rhombohedral CaSc₂HfO₆ (R3̄) / DD-PBE0+SOC / calculated band gap Eg 7.2 eV
LaSc3N4 (P-43m), on the lattice of YSc3N4 / hybrid DFT (HSE06) / calculated band gap Eg 3.2 eV
monoclinic BaCaBiTaO₆ (Cm), at the lattice parameters of BaSrBiTaO₆ / evGW0@PBEsol / calculated band gap Eg 4.0 eV
triclinic Ag₂ZnSnS₃Se (P1) / r2SCAN+SOC / calculated band gap Eg 0.8 eV
tetragonal Na₂BaP₂ (I4/mmm) / hybrid DFT (HSE06) / calculated band gap Eg 0.7 eV
monoclinic Al₂PSb (Cm), at the lattice parameters of Ga₂PSb / evGW0@r2SCAN / calculated band gap Eg 1.6 eV
rhombohedral Ag₂Cu₃Al₃ (R32), at the lattice parameters of Ag₂Zn₃Al₃ / DFT (r2SCAN) / calculated band gap Eg 0.0 eV
orthorhombic NbWRuC₃ (Amm2) / HISS / calculated band gap Eg 0.0 eV
pyrite-type cobalt phosphosulphide / hybrid DFT (HSE06) / calculated band gap Eg 2.1 eV [observed: CoPS (pyrite-type derivative, tetragonal): band gap 0.4 eV (298 K)]
tetragonal KBrF (I4/mmm) / DD-RSH-CAM+SOC / calculated band gap Eg 5.3 eV
BaCaLaNbO6 (Cm) / DD-RSH-CAM / calculated band gap Eg 6.1 eV
monoclinic Li₂ThSnSe₄ (P2/m) / hybrid DFT (HSE06) / calculated band gap Eg 1.3 eV
rhombohedral ScFeB₂O₆ (R3̄) / hybrid DFT (HSE06) (remark: not the ground state) / calculated band gap Eg 3.6 eV
orthorhombic InS (indium(II) sulfide) (Pnnm), (100) in-plane biaxial strain of -3.6%, no out-of-plane cell relaxation / r2SCANh (remark: doubtful: the result may owe much to the strain of another method's geometry) / calculated band gap Eg 2.4 eV [observed: unstrained InS (Pnnm): band gap 1.9 eV (single crystal, 300 K, optical measurements)]
GaAl3SeTe5 (Pm) / MN12-SX / calculated band gap Eg 0.6 eV
trigonal In₄Al₂AsSb₅ (P3m1), (0001) biaxial strain, ε = +2% / HISS / calculated band gap Eg 0.5 eV
orthorhombic SrO₂ (strontium dioxide) (Cmcm) / hybrid DFT (HSE06) / calculated band gap Eg 4.4 eV
tetragonal KCd₂InSe₄ (I4̄2m), (001) biaxial strain, ε = +1% / hybrid DFT (HSE06) (remark: doubtful: it relaxed to a cell whose proportions differ from the given one's by over 8%) / calculated band gap Eg 1.6 eV
tetragonal Y₃PdLi₂ (P4/mmm) / hybrid DFT (HSE06) / calculated band gap Eg 0.0 eV
monoclinic Ge₂SSeTe₂ (C2) / hybrid DFT (HSE06) / calculated band gap Eg 0.8 eV
cubic Hf₃GeO₈ (P4̄3m) / hybrid DFT (HSE06) / calculated band gap Eg 6.1 eV
PtCuAl (P-3m1) / HSE12 / calculated band gap Eg 0.0 eV
monoclinic MgVO₂ (C2/m), ε = +2% along [100], all other strain components zero / MGGAC / calculated band gap Eg 1.8 eV
tetragonal InGa₂AlSb₄ (P4̄2m) / WC / calculated band gap Eg 0.0 eV